Simulation summary

1. WMoS2Te2 in P-6m2, hexagonal: HSE calculated smallest valence-to-conduction band gap at the same k-point 0.596 eV
2. Cs2SnBrI5 in I4mm, tetragonal, +2.4% biaxial strain parallel to (001): GGA-PBEsol calculated smallest valence-to-conduction band gap at the same k-point 0.166 eV; vs experiment: Cs2SnBrI5 (alloy, Fm-3m): band gap = 1.38 eV (film, optical absorption edge)
3. InGaAlP3 in Imm2, orthorhombic, +1% biaxial strain parallel to (001): HSE06@PBE calculated smallest valence-to-conduction band gap at the same k-point 2.214 eV
4. HfTiO4 (hafnium titanate) in Pmc2_1, orthorhombic, +1.5% biaxial strain parallel to (100): AM05 calculated smallest valence-to-conduction band gap at the same k-point 2.904 eV
5. Hf2TiSnS8 in Cm, monoclinic: mBJ calculated smallest valence-to-conduction band gap at the same k-point 1.142 eV
6. CdI2-type magnesium diiodide in P-3m1, trigonal, -1% biaxial strain parallel to (0001): HSE calculated smallest valence-to-conduction band gap at the same k-point 4.851 eV
7. ZrCl4 (zirconium chloride) in P2/c, monoclinic, -1.2% biaxial strain parallel to (010): HSE06@PBE calculated smallest valence-to-conduction band gap at the same k-point 5.197 eV
8. CuAu-ordered GaAlN2 in P-4m2, tetragonal: GGA-PBE calculated smallest valence-to-conduction band gap at the same k-point 2.646 eV
9. Cd3HgTe4 in R3m, rhombohedral: r2SCAN+rVV10 calculated smallest valence-to-conduction band gap at the same k-point 0.553 eV; vs experiment: Cd0.75Hg0.25Te (alloy, F-43m): optical gap = 1.03 eV (film, electrodeposited, annealed at 300 C, optical absorption)
10. Mg2CdZnO4 in P3m1: revPBE calculated smallest valence-to-conduction band gap at the same k-point 0.911 eV
11. B4 magnesium monosulfide: r²SCAN calculated smallest valence-to-conduction band gap at the same k-point 4.163 eV
12. zinc-blende InP in F-43m, -1.5% uniaxial strain along [110]: GGA-PBEsol calculated smallest valence-to-conduction band gap at the same k-point 0.518 eV; vs experiment: unstrained InP (sphalerite, F-43m): band gap = 1.35 eV (at Γ)